- ordered Sn0.125Ge0.875O in Cm: r2SCAN+rVV10 cell volume per atom 15.8 Å3/atom
- cubic potassium cadmium trifluoride: r²SCAN cell volume per atom 16.9 Å3/atom [experiment: KCdF3 (Pnma): volume = 16.13 Å³/atom (diffraction)]
- Ga5InP3As3 in Pm, +3% [001] uniaxial strain, lateral dimensions fixed: GGA-PBEsol E(ε) − E(0) 8.261 meV per atom, stress along the uniaxial loading direction (positive for tension) 3.973 GPa
- ordered Ge0.5Sn0.5MoTe3 in R3, -1% (0001) biaxial strain: rev-vdW-DF2 a-axis lattice constant 7.156 angstrom, lattice parameter c 19.52 angstrom, density 6.610 g/cm³, nearest-neighbor distance averaged over all atoms 2.761 angstrom, shortest center-to-vertex distance in the Sn coordination polyhedron 3.015 angstrom, largest Sn–ligand distance in the first coordination shell 3.795 angstrom
- KLiSnN2 in P-4m2, -1% biaxial strain in the (100) plane: GGA-PBEsol (remark: doubtful: the pseudopotential, basis or grid may have caused an error; without LO-TO splitting) maximum zone-center phonon frequency (no LO-TO splitting) 563 cm-1
- MgGePb2N4 in Ama2: DFT-LDA (remark: doubtful: it includes the strain energy of another functional's geometry) E_form 0.01 eV/atom
- CdTe (cadmium(II) telluride): PBE+D3(BJ) (remark: doubtful: it includes the strain energy of another functional's geometry) E_form -0.33 eV/atom [experiment: formation enthalpy = -102 kJ/mol (298 K)]
- NiCu3Cs4F12 in Im-3m: r²SCAN highest spin magnetic moment among all atomic sites 1.690 μ_B
- Nb3SnPb2O9 in P-3m1, +0.8% (0001) biaxial strain: GGA-PBEsol cell volume per atom 13.2 Å3/atom
- m-zirconium(IV) oxide, +1.5% (001) biaxial strain: HSE06@PBE computed direct gap Eg,dir 5.579 eV [experiment: unstrained ZrO2 (monoclinic, P21/c): smallest direct gap = 5.3 eV (electron energy loss spectroscopy)]
- ordered CdSe0.5Te0.5 in R3m, -1.5% (0001) biaxial strain: PET-OMat-S (machine-learned potential) E(ε) − E(0) 3.351 meV per atom, average in-plane normal stress (+ tensile, − compressive) -1.079 GPa
- Zr2YNaO6 in Amm2, initial space group Cm: GGA-PBE E_form -3.08 eV/atom
- Ga2InAs3 in Imm2, external pressure of 1 GPa: r²SCAN computed direct gap Eg,dir 0.616 eV
- AlV2O4 in Imma: LAK N(E) within ~0.4 eV of EF 0.233 states/eV per atom, spin polarisation in the vicinity of the Fermi level 99.98 %, highest spin magnetic moment among all atomic sites 2.340 μ_B
- ordered Mo0.5W0.5O3 in P4/mmm, +1.5% biaxial strain in (001), no Poisson relaxation: GGA-PBEsol (remark: without LO-TO splitting) maximum zone-center phonon frequency (no LO-TO splitting) 918 cm-1
- anduoite (ruthenium diarsenide), external pressure of 8 GPa: GGA-PBE min. optical phonon freq. at Γ (imag. as negative) 128.8 cm-1
- W2NbTa2C5 in R-3m: PET-MAD-S 1.6 (machine-learned potential) cell volume per atom 10.8 Å3/atom
- NbLi2Se2 in P-4m2, +0.8% (001) biaxial strain: BLYP cell volume per atom 22.2 Å3/atom
- ordered Ga0.75Al0.25P0.5Sb0.5 in Pmm2: SevenNet-0 (machine-learned potential) (remark: without LO-TO splitting) maximum zone-center phonon frequency (no LO-TO splitting) 365 cm-1
- ordered HgS0.5Se0.5 in P3m1: GGA-PBEsol min. optical phonon freq. at Γ (imag. as negative) 21.10 cm-1
- TiVO4 in Cmmm, -0.5% biaxial strain in the (010) plane: GGA-PBEsol a-axis lattice constant 6.408 angstrom, lattice parameter b 6.512 angstrom, lattice parameter c 2.860 angstrom, density 4.530 g/cm³, nearest-neighbor distance averaged over all atoms 1.914 angstrom, shortest center-to-vertex distance in the Ti coordination polyhedron 1.921 angstrom
- ordered Cd0.75Zn0.25Se in P3m1, sheared by +3% between the [11-20] and [1-100] axes: GLLB-SC conduction-band effective mass 0.10 m_e
- ordered MgGe0.5Si0.5N2 in Pc, +3.6% [100] uniaxial strain, lateral dimensions fixed: GGA-PBEsol hole eff. mass (directional harmonic avg.) 1.753 m_e, stress along the uniaxial loading direction (positive for tension) 10.47 GPa
- LuYLa2O6 in Pm, under uniaxial strain of -1.2% in the [010] direction: GGA-PBE (remark: doubtful) conduction-band effective mass 1.28 m_e
- NbLi5O5 in C2/m: vdW-DF-cx (remark: doubtful) conduction-band effective mass 1.03 m_e
- Bi3Lu4P in Pm-3m: GGA-PBEsol density 10.54 g/cm³, nearest-neighbor distance averaged over all atoms 2.990 angstrom, a-axis lattice constant 5.980 angstrom, avg. NN distance at the Bi site (6 neighbors) 2.990 angstrom
- Mg3Zn2O5 in R-3m: GGA-PBE conduction-band effective mass 0.32 m_e
- Al6Cu2Pt in P-3m1: PET-OMat-S (machine-learned potential) min. optical phonon freq. at Γ (imag. as negative) 73.22 cm-1
- Al3NiRu in I4mm, external pressure of 2.5 GPa: GGA-PBE dilatation ΔV/V -1.492 %
- LiC6 in P6/mmm: PET-OMAD-S (machine-learned potential) min. optical phonon freq. at Γ (imag. as negative) 230.9 cm-1
- CoCsAsO4 in Pna21: PBE+U a-axis lattice constant 10.12 angstrom, lattice parameter b 9.490 angstrom, lattice parameter c 5.536 angstrom
- PtAs2 (platinum diarsenide) in P-3m1, initial symmetry C2/m: DFT-LDA (remark: doubtful: it includes the strain energy of another functional's geometry) energy relative to the pyrite phase 343.8 meV per atom